Computed values

[r²SCAN+rVV10] BeSiTh (space group P6̄m2, No. 187): volume = 19.0 Å³/atom
[PBEsol] TcRuAl2 (space group P4/nmm): volume = 13.6 Å³/atom
[r2SCAN] F₄Li₇NbO₄ (space group Fmm2, No. 42): volume = 8.5 Å³/atom
[r²SCAN+D4] BrCuHgS (space group Pmma, No. 51): volume = 23.6 Å³/atom [expt.: volume 23.77 Å³/atom (diffraction)]
[r2SCAN] H₆Ni₂Tb (space group P4/mmm, No. 123): volume = 8.6 Å³/atom
[r2SCAN] F₄Zr (space group P2₁/c, No. 14): volume = 12.0 Å³/atom [expt.: F4Zr (P42/m): volume 12.04 Å³/atom (293 K, diffraction)]
[r2SCAN] CaCeIr₃Li (space group R3m, No. 160): volume = 17.5 Å³/atom
[r2SCAN] B₂LaN₂Th (space group Amm2, No. 38): volume = 13.8 Å³/atom